Crystal	Space group	System	Functional	Remark	Volume calculated with the PBEsol functional [Å³ per atom]	PBEsol formation energy [eV per atom]	expt.
cubic CaSn₃	Pm3̄m	compare: mixture	GGA-PBEsol	-	25.78	-0.450	volume 26.49 Å³/atom (diffraction), formation enthalpy -179.9 kJ/mol (powder, 298 K, experimental value quoted from Kubaschewski and Villa)
rhombohedral Tm₂Zn₁₇	R3̄m	compare: elements	GGA-PBEsol	4f levels left out	14.99	-0.240	volume 15.91 Å³/atom (diffraction)
triclinic Li₅NdB₁₆O₂₈	P1	compare: mixture	GGA-PBEsol	4f levels left out	9.62	-2.521	-
SrPd2Zn2	I4/mmm	compare: mixture	GGA-PBEsol	-	19.43	-0.501	-
monoclinic MgP₂O₆	C2	compare: structure	GGA-PBEsol	-	13.71	-2.417	-
cubic Na₂CaSiO₄	P2₁3	compare: mixture	GGA-PBEsol	-	12.77	-2.505	volume 13.08 Å³/atom (diffraction)
rhombohedral LuCu₃(BO₃)₂	R3̄	compare: mixture	GGA-PBEsol	-	10.88	-1.819	-
cubic NiHg	Pm3̄m	compare: mixture	GGA-PBEsol	-	14.74	0.118	NiHg (P4/mmm): volume 13.98 Å³/atom (diffraction)